Within r2SCAN+D4, Al5P2As3 (space group I-4m2) (at 3 GPa) is found to have an average volume per atom of 21.0 Å³/atom.
Within optPBE-vdW, H1 K1 Se1 (space group #160) (remark: without LO-TO splitting) is found to have a maximum zone-center phonon frequency (no LO-TO splitting) of 2239 1/cm.
Within PET-OMat-S (machine-learned potential), Ga1 Ge1 Ru2 (space group #225) is found to have an E_form of -0.26 eV/atom.
Fe2Pd3Cu (space group P4/mmm) was studied in HSE06, where its net spin moment equals 1.26 μB per atom.
Mo2 Pt1 Ti3 (space group #123) (at a pressure of 2 GPa) was studied in PET-OMat-S (machine-learned potential), where its softest optical mode frequency at q = 0 (negative if unstable) equals 61.63 1/cm.
Ge1 Si6 Sn1 (space group #111) was studied in GFN1-xTB (tight binding), where its softest optical mode frequency at q = 0 (negative if unstable) equals 61.79 1/cm.
titanium orthosilicate (TiSiO4) (space group #216) was studied in rigid-ion Morse (force field), where its average volume per atom equals 20.0 Å³/atom.
Within PBEsol, Ge1 Mg1 N4 Sc2 (space group #121) (at the lattice parameters of MgSc2SiN4) is found to have a softest optical mode frequency at q = 0 (negative if unstable) of 227.3 1/cm, a mean high-frequency relative permittivity of 6.002, a static refractive index n(0) averaged over directions of 2.450 and a birefringence (n_e − n_o) of 0.028.
Within r²SCAN, Pb3 S1 Sn1 Te3 (space group #25) is found to have an incompressibility of 33 GPa.
Al1 P1 Si1 (space group #156) (-1.5% uniaxial deformation along [0001]) was studied in PET-OMAD-S (machine-learned potential), where its E_strained − E_unstrained equals 2.001 meV atom⁻¹ and its axial stress under uniaxial loading (tensile positive) equals -2.100 GPa.
Al4S4TeSe (space group Cm) was studied in r2SCAN+D3(BJ), where its ρ_calc equals 3.255 g cm⁻³, its average nearest-neighbor distance equals 2.317 Å, its a-axis lattice constant equals 20.65 Å, its cell parameter along the b axis equals 3.615 Å, its cell length c equals 6.068 Å and its β (conventional cell) equals 94.01 °.
Sn3Ge5 (space group R3m) was studied in PBEsol, where its density of states N(E) averaged over approximately E_F ± 0.2 eV equals 0.119 states/eV per atom.
Within LDA, Ir1 Ta1 (space group #123) (+1% uniaxial deformation along [100]) is found to have an average volume per atom of 15.4 Å³/atom. Measurements on unstrained Ir1 Ta1 (Pmma) find a volume of 15.47 Å³/atom (diffraction).
Al3 Ga1 O4 (space group #1) (+2.4% uniaxial deformation along [001]) was studied in G0W0+BSE, where its exciton binding energy (lowest direct state) equals 0.869 eV, its energy of the lowest optically active exciton equals 3.841 eV and its refractive index at 589 nm including excitonic effects equals 2.075.
Fe2AlGa3O8 (space group R-3m) was studied in LDA (remark: not the ground state), where its net spin moment equals 0.57 μB per atom.
H1 K1 O1 (space group #36) was studied in SOGGA11-X, where its theoretical min. direct gap equals 7.453 eV.